| formula | space group | system | theory | cell volume per atom [Å3/atom] | experiment |
|---|---|---|---|---|---|
| rutile NiF2 | - | +2.4% biaxial strain in the (001) plane | DFT-PBEsol | 11.2 | unstrained NiF2 (P42/mnm): volume = 11.12 Å³/atom (diffraction) |
| GeBi2Se2Te2 | I-4m2 | - | DFT (r2SCAN) | 31.2 | - |